Crystal  Space group  Case  Theory  Remark  Result  measured
AlAsO4  Cmmm  -  DFT-HSE06  -  calculated band gap 3.53 eV  -
monoclinic MgCu₂SiO₄  C2/m  -  r2SCAN+D3(BJ)  -  V/N 10.0 Å3/atom  -
wolframite-type scandium orthoniobate  P2/c  ε_[001] = +1%, uniaxial  HISS  -  calculated band gap 6.07 eV  unstrained ScNbO4 (monoclinic wolframite-type, P2/c): band gap = 4.8 eV (powder, UV-vis diffuse reflectance)
Na2ThAs2  P-3m1  -  DFT-PBEsol  -  calculated band gap 1.23 eV  -
cubic VScF₆  Fm3̄m  -  rSCAN  -  degree of spin polarisation around EF 100 %; maximum local spin moment 1.830 μB  -
Rb2Na2TiSe4  C222  -  PET-MAD-S 1.6 (machine-learned potential)  -  V/N 33.9 Å3/atom  -
orthorhombic AgCa  Cmcm  -  DFT-r2SCAN  -  DOS within ~0.2 eV of EF 0.558 states/eV per atom; ⟨vF⟩ 5.508 10⁵ m/s; orientationally averaged unscreened plasma frequency 5.056 eV; directionally averaged resistivity–mean free path product 13.45 10⁻¹⁶ Ω m²  -
SnGe2SiO8  P-4  -  DFT-r2SCAN  -  min. optical phonon freq. at Γ (imag. as negative) 32.02 cm⁻¹; average high-frequency dielectric constant 2.567; zero-frequency electronic refractive index (directional average) 1.602; optical birefringence (extraordinary minus ordinary) 0.034  -
B2 PtAl  -  -  DFT-PBEsol  doubtful  ⟨vF⟩ 9.174 10⁵ m/s  -
chalcopyrite SnMgP₂  -  -  GAM  -  V/N 25.2 Å3/atom  -
Mg5Ni  P4/mmm  -  DFT-PBEsol  without LO-TO splitting  top zone-centre optical mode 287 cm⁻¹  -
tetragonal PtNaPS₄  I4/mcm  -  DFT-HSE06  doubtful: it includes the strain energy of another functional's geometry  formation energy from the elements -0.68 eV atom⁻¹  -